crystal  symmetry  case  theory  remark  highest Γ-point phonon frequency [cm^-1]  observed
Ag2CdGeS4  I-42m  +2% uniaxial strain along [100]  PET-OMat-S (machine-learned potential)  without LO-TO splitting  342  -
ScSnTe  P4/nmm, tetragonal  external pressure of 1 GPa  DFT (r2SCAN)  without LO-TO splitting  193  -
C₂HgN₂S₂  P2₁/c, monoclinic  -  HSE06+D3(BJ)  without LO-TO splitting  2258  C2HgN2S2 (C2/m): highest zone-centre phonon 2112 cm⁻¹ (Raman spectroscopy)
HfMoS₃Te  P3m1, trigonal  -  r2SCAN+D3(BJ)  doubtful: the cells may be in different spin or electronic states, so their differences needn't come from the stated change; without LO-TO splitting  435  -
Ga₃AlPBi₃  Amm2, orthorhombic  -  PET-OMat-S (machine-learned potential)  without LO-TO splitting  302  -
TaTi3C2  Pm  -  PET-OMat-S (machine-learned potential)  without LO-TO splitting  686  -
L12 Mn₃Ge  -  +2% (001) biaxial strain  HSEsol  doubtful; without LO-TO splitting  228  -
purple plague (AuAl₂)  Fm3̄m, cubic  +2.4% biaxial strain in (001), no Poisson relaxation  SevenNet-l3i5 (machine-learned potential)  without LO-TO splitting  211  -
PtNiGe₂Si₂  R3̄m, rhombohedral  uniaxial [0001] strain of -1.2%  DFT (r2SCAN)  without LO-TO splitting  309  -
LaLuS₂  P4/mmm, tetragonal  -  DFT-PBEsol  without LO-TO splitting  326  -
Li₄CuPBrCl  Imm2, orthorhombic  -  PET-OMat-S (machine-learned potential)  without LO-TO splitting  506  -
Ba₂LuAgO₄  P4/mmm, tetragonal  -  hybrid DFT (HSE06)  without LO-TO splitting  628  -